Q: What does HSE06+D3(BJ) give for HfS3Se7Zr4 (P3m1) (+1% uniaxial strain along [11-20])?
A: The theoretical bandgap energy is 1.0 eV.

Task: estimate the hybrid DFT (HSE06) result for Al3AsIn4Sb6 (R3m).
Answer: theoretical bandgap energy 0.2 eV

Q: What does DD-r2SCANH give for BiNa2O6Ta (R3) (-1.6% biaxial strain in the (0001) plane)?
A: The theoretical bandgap energy is 3.5 eV.

Q: What does GLLB-SC give for Al2As3PSr3 (C2) (+2.4% uniaxial strain along [100])?
A: The theoretical bandgap energy is 2.5 eV.

Task: estimate the N12-SX result for Ga5N2P3 (R3m).
Answer: theoretical bandgap energy 0.0 eV

Q: What does r2SCAN+rVV10 give for Al3RhRu4Ti2 (P4mm)?
A: The theoretical bandgap energy is 0.0 eV.

Q: What does GW (G0W0 from PBEsol) give for zinc blende TeZn?
A: The theoretical bandgap energy is 2.1 eV.
Experiment gives it a band gap of 2.2 eV (approximate).

Q: What does hybrid DFT (HSE06) give for Y3Li2Ag (P4/mmm)?
A: The theoretical bandgap energy is 0.0 eV.

Q: What does HSE06+D3(BJ) give for SiP (R-3m) (+2% biaxial strain in the (0001) plane, other dimensions held)?
A: The theoretical bandgap energy is 1.0 eV.
As measured, unstrained SiP (Cmc21) has a band gap of 1.71 eV.

Q: What does SCAN give for Ca3N3Ta (Cmcm)?
A: The theoretical bandgap energy is 1.0 eV.

Task: estimate the DFT (r2SCAN) result for BeHgS2 (Cm) (+1.5% biaxial strain in the (001) plane, other dimensions held).
Answer: theoretical bandgap energy 1.4 eV

Task: estimate the HSEsol result for CdMg5S5Se (P3m1).
Answer: theoretical bandgap energy 3.2 eV

Task: estimate the SCAN+rVV10 result for wurtzite-derived Mg2N3P (+1% uniaxial strain along [001]).
Answer: theoretical bandgap energy 4.3 eV
Experiment gives unstrained Mg2N3P (Cmc21) a band gap of 5.0 eV (powder, diffuse reflectance).

Task: estimate the HSE12+SOC result for Li2YO6I (R-3) (at 8 GPa).
Answer: theoretical bandgap energy 5.8 eV

Task: estimate the DFT (LDA) result for AlAsIn3P3 (Amm2) (+2.4% biaxial strain in the (010) plane, other dimensions held).
Answer: theoretical bandgap energy 0.3 eV

Q: What does hybrid DFT (HSE06) give for AgBaSe3Y (Cmcm)?
A: The theoretical bandgap energy is 2.1 eV.